{"formula": "PtRu₃GeSi₃", "sg": "Pm", "xc": "PET-OMat-S (machine-learned potential)", "bulk modulus K [GPa]": 196}
{"formula": "ZnS", "sg": "P63mc", "case": "-1.6% biaxial strain in the (0001) plane", "experiment": "unstrained ZnS (16-layer polytype, P63mc): a = 3.82, c = 50.08 Å (diffraction); unstrained ZnS (α, wurtzite, P63mc): density = 4.08 g/cm³", "xc": "r²SCAN", "cell length a [Å]": 3.749, "cell length c [Å]": 50.26, "density [g cm⁻³]": 4.232, "nearest-neighbor distance averaged over all atoms [Å]": 2.313, "minimum distance from Zn to its nearest neighbors [Å]": 2.313, "longest Zn bond length in the first coordination shell [Å]": 2.327}
{"formula": "HfNiSi₂", "sg": "P4/mmm", "xc": "PBE", "remark": "doubtful: it includes the strain energy of another functional's geometry", "ΔEf [eV/atom]": -0.44}
{"formula": "Pb₂Si₂Ge₃C", "sg": "Fmm2", "xc": "PBE", "density of states at the Fermi level [states/eV per atom]": 0.349}